According to PBEsol, a (0001) slab of CrSn<sub>2</sub> (ca. 10 Å thick, outermost chromium exchanged for tungsten) has a nearest-neighbor distance averaged over all atoms of 2.774 Å, a geometric thickness (center to center of the outermost atoms) of 7.779 Å and a first-neighbor distance from a substitutional site to the film's host atoms of 2.681 Å.
At the PBEsol level, the (11-20) surface plane of SnSiGe<sub>2</sub> (R3m) (hydrogen-terminated film, 6.2 Å thick) shows an E<sub>vac</sub> − E<sub>CBM</sub> of 3.42 eV.
At the HSE06@PBE level, the (11-20) surface of h-MgO (P63/mmc) (8.7 Å film) shows a calculated band gap of 4.61 eV. Experimentally, bulk MgO (rock-salt, Fm-3m) has a band gap of 8.0 eV (approximate value).
According to PBE, the (010) surface plane of VSn<sub>2</sub> (Fddd) (9.5 Å thin film) has a surface energy per unit area of 0.98 J/m^2.
According to PBEsol, a (001) slab of CoAl<sub>2</sub> (ca. 8 Å thick, outermost aluminum exchanged for titanium) has an average DOS within approximately ±0.2 eV of the Fermi level of 1.166 states/eV per atom, an electron spin polarization in an energy window around E<sub>F</sub> of 50.39 % and a largest single-site spin moment (m<sub>max</sub>) of 0.810 μ_B.
At the PBE+D4 level, the neutral Sb<sub>As</sub> defect (site 2 of 3) in Ga<sub>8</sub>PAs<sub>6</sub>Sb (Pmm2) (supercell of 32 atoms) shows a calculated largest spacing between adjacent energy levels near the Fermi level of 0.324 eV and a calculated energy gap between occupied and unoccupied states of 0.324 eV.
At the MACE-MPA-0 (machine-learned potential) level, a neutral S vacancy (site 1 of 4) in NbSSe (P3m1) (36-atom cell, from the pure elements) (remark: doubtful: it includes the strain energy of another functional's geometry) shows a defect formation energy of 2.63 eV.
At the LDA level, NaIn3 (Fm-3m) (remark: doubtful) shows an average DOS within approximately ±0.4 eV of the Fermi level of 0.268 states/eV per atom.
At the rev-vdW-DF2 level, the neutral V<sub>Ge</sub> defect in GeSb<sub>2</sub>SeTe<sub>3</sub> (R3m) (28-site supercell, all Δμ = 0 relative to the elemental phases) shows a defect formation energy of 1.16 eV.
According to r2SCAN, Al4ZrTiO10 (Amm2) has a static dielectric constant ε<sub>0</sub> of 26.2.
According to PBE, the Si<sub>Ga</sub> defect (site 1 of 5) in Ga<sub>5</sub>InN<sub>6</sub> (P3m1) (site fraction 1/15) has a calculated largest spacing between adjacent energy levels near the Fermi level of 0.329 eV and a calculated energy gap between occupied and unoccupied states of 0.000 eV.
At the MACE-MPA-0 (machine-learned potential) level, the neutral V<sub>O</sub> defect in columbite TiO<sub>2</sub> (24-atom cell, O-rich growth conditions) shows a defect formation energy of 4.93 eV.
According to r2SCAN+rVV10, the neutral V<sub>Se</sub> defect (site 3 of 4) in TaW<sub>3</sub>Se<sub>4</sub>Te<sub>4</sub> (P3m1) (supercell of 36 atoms) has a mean outward NN displacement Δr around the defect of 0.507 Å and a maximum host-atom displacement Δr<sub>max</sub> of 1.774 Å.
At the LDA level, In<sub>4</sub>TeSe<sub>2</sub>S (R3m) shows a calculated energy gap between occupied and unoccupied states of 0.103 eV.
According to r2SCAN+rVV10, Hf2ZrW2N5 (Imm2) has an average DOS within approximately ±0.4 eV of the Fermi level of 0.308 states/eV per atom.
At the PBE+D3(BJ) level, GaAl5N4As2 (P3m1) shows an average DOS within approximately ±0.4 eV of the Fermi level of 0.124 states/eV per atom.
According to PBEsol, the (010) surface plane of Pb<sub>3</sub>Sn<sub>2</sub>S<sub>5</sub> (C2/m) (5.8 Å thin film) has an ionization potential of 4.31 eV.
According to PBE, CdHgIn2Al2O8 (Pm) has a HgInAlO<sub>4</sub>–CdInAlO<sub>4</sub> mixing energy (R3m endmembers as reference) of 0.387 meV/atom.
At the PW91 level, the (0001) surface plane of quartz (SiO<sub>2</sub>) (P3<sub>2</sub>21) (9.1 Å thin film) shows an E<sub>vac</sub> − E<sub>CBM</sub> of 4.61 eV. As measured, SiO2 (phase not stated) has an electron affinity of 0.9 eV.
At the PBEsol level, the (010) surface plane of Hf<sub>3</sub>SiO<sub>8</sub> (Cmmm) (9.9 Å thin film) shows an ionization potential of 7.13 eV.
According to SevenNet-l3i5 (machine-learned potential), the neutral V<sub>Ti</sub> defect in ZrTiS<sub>4</sub> (P-3m1) (24-site supercell, all Δμ = 0 relative to the elemental phases) (remark: doubtful: it includes the strain energy of another functional's geometry) has a defect formation energy of 7.43 eV.
At the PBEsol level, the neutral Ge<sub>Zr</sub> defect (5-fold site) in Zr<sub>2</sub>V<sub>2</sub>GeSi (P4mm) (24-site supercell, all Δμ = 0 relative to the elemental phases) shows a defect formation energy of 3.41 eV.
According to r2SCAN, the neutral H<sub>i</sub> defect in Pb<sub>2</sub>Ge<sub>5</sub>Si<sub>5</sub> (P3m1) (supercell of 36 atoms) has a maximum host-atom displacement Δr<sub>max</sub> of 0.463 Å.
According to r2SCAN, Ti<sub>8</sub>Si<sub>7</sub>Ge (C2/m) has an average DOS within approximately ±0.4 eV of the Fermi level of 0.538 states/eV per atom.
At the PBEsol level, the (100) surface of Li2GeO3 (Cmc21) (9.6 Å film) shows a calculated min. direct gap of 3.774 eV. In the lab, bulk Li2GeO3 (Cmc21) shows an optical gap of 6.0 eV.
At the HSE06@PBE level, the (010) surface plane of Ga<sub>2</sub>Te<sub>3</sub> (Cc) (19.3 Å thin film) shows an E<sub>vac</sub> − E<sub>CBM</sub> of 4.11 eV.
At the LDA level, the (11-20) surface plane of BeGePAs (R3m) (3.8 Å thin film) (remark: doubtful: it includes the strain energy of another functional's geometry) shows a surface energy per unit area of 0.79 J/m^2.
According to LDA, SnSi<sub>4</sub>Ge<sub>5</sub> (I-4m2) has a calculated largest spacing between adjacent energy levels near the Fermi level of 0.211 eV and a calculated energy gap between occupied and unoccupied states of 0.211 eV.
According to r2SCAN0, Li<sub>2</sub>NbBiO<sub>6</sub> (R-3) has a calculated largest spacing between adjacent energy levels near the Fermi level of 3.631 eV and a calculated energy gap between occupied and unoccupied states of 3.631 eV.
According to MACE-MPA-0 (machine-learned potential), the (100) surface plane of MoFeAl (I4mm) (4.2 Å thin film) has a surface energy per unit area of 2.48 J/m^2.
According to PBEsol, Ag<sub>5</sub>Pb<sub>2</sub>O<sub>6</sub> (P-31m) has an average DOS within approximately ±0.4 eV of the Fermi level of 0.112 states/eV per atom.
According to SevenNet-0 (machine-learned potential), In<sub>3</sub>AlO<sub>6</sub> (Cm) has an average volume per atom of 12.9 Å³/atom.